Crystal & Space group & Case & Method & Remark & Volume per atom [Å^3/atom] & measured \\
\hline
Zn$_{3}$Mg$_{2}$S$_{5}$ & R3m, rhombohedral & - & MACE-MPA-0 (machine-learned potential) & - & 21.4 & - \\
RuAl2 & Fddd & -1% biaxial strain in the (100) plane & HSEsol & - & 13.2 & - \\
InTlK$_{2}$I$_{4}$ & P2/m, monoclinic & - & r2SCAN meta-GGA & - & 44.2 & - \\
Cd$_{3}$S$_{2}$Se & P$\bar{4}$m2, tetragonal & - & PET-OMat-S (machine-learned potential) & - & 27.3 & - \\
B20 RuGe & P213 & -0.5% uniaxial strain along [110] & DFT (PBEsol) & - & 14.1 & - \\
Bi$_{2}$SSe$_{2}$ & R$\bar{3}$m, rhombohedral & - & r2SCAN+D3(BJ) & - & 28.0 & - \\
SnZnCu$_{2}$S$_{2}$Te$_{2}$ & Fmm2, orthorhombic & under 4 GPa & DFT (PBEsol) & - & 22.2 & - \\
Zn$_{4}$AuZr & P6/mmm, hexagonal & - & OFR2 & - & 15.7 & - \\
NaGeAs & P6$_{3}$mc, hexagonal & - & PET-OMat-S (machine-learned potential) & - & 24.4 & - \\
SrCaPt3Zn & R3m & +1.5% uniaxial strain along [1-100] & DFT (PBEsol) & - & 18.8 & - \\
AgAu$_{3}$ & Pmm2, orthorhombic & - & r2SCAN meta-GGA & - & 17.5 & - \\
Zr2NiGe & P21/m & - & SevenNet-0 (machine-learned potential) & doubtful: it relaxed to a cell whose proportions differ from the given one's by over 8% & 18.1 & - \\
In2AlN3 & P3m1 & at 10 GPa & DFT (PBEsol) & - & 13.0 & - \\
hexagonal close-packed aluminum & - & - & HISS & - & 16.2 & Al (Fm-3m): volume = 16.60 Å³/atom (diffraction) \\
aluminum tetraoxycarbide & Cmc2$_{1}$, orthorhombic & +1.5% axial strain in the [001] direction & CHGNet 0.3.0 (machine-learned potential) & - & 12.7 & unstrained Al4CO4 (Cmc21): volume = 12.46 Å³/atom (diffraction) \\
dizirconium carbide & C2/m, monoclinic & - & PET-OMat-S (machine-learned potential) & - & 17.3 & - \\
Ge4SnTe5 & R-3m & - & DFT (PBEsol) & - & 26.7 & - \\
Hf$_{2}$MgO$_{5}$ & Cmcm, orthorhombic & - & DFT (PBEsol) & - & 13.2 & - \\
Al$_{4}$Ni$_{3}$Ru & P4/mmm, tetragonal & - & r2SCAN meta-GGA & - & 12.2 & - \\
In$_{4}$AgNi & P4/mmm, tetragonal & - & r2SCAN meta-GGA & - & 21.6 & - \\
ZnCd$_{3}$Te$_{4}$ & Cm, monoclinic & - & DFT (PBEsol) & - & 32.5 & - \\
Hf2Ti2CN & Cmmm & - & r2SCAN+SOC & - & 14.2 & - \\
scandium oxysulfide & P$\bar{3}$m1, trigonal & - & MACE-MPA-0+D3(BJ) (machine-learned potential) & - & 13.4 & Sc2O2S (P63/mmc): volume = 13.43 Å³/atom (diffraction) \\
AlB2-type hafnium diboride & - & +2% axial strain in the [1$\bar{1}$00] direction & r2SCAN meta-GGA & - & 10.0 & unstrained HfB2 (P6/mmm): volume = 9.90 Å³/atom (diffraction) \\